As measured, CuLaOSe (P4/nmm) has a volume of 18.19 Å³/atom (diffraction). According to vdW-DF2, CuLaOSe (P4/nmm, No. 129) has a V/N of 20.1 Å³/atom.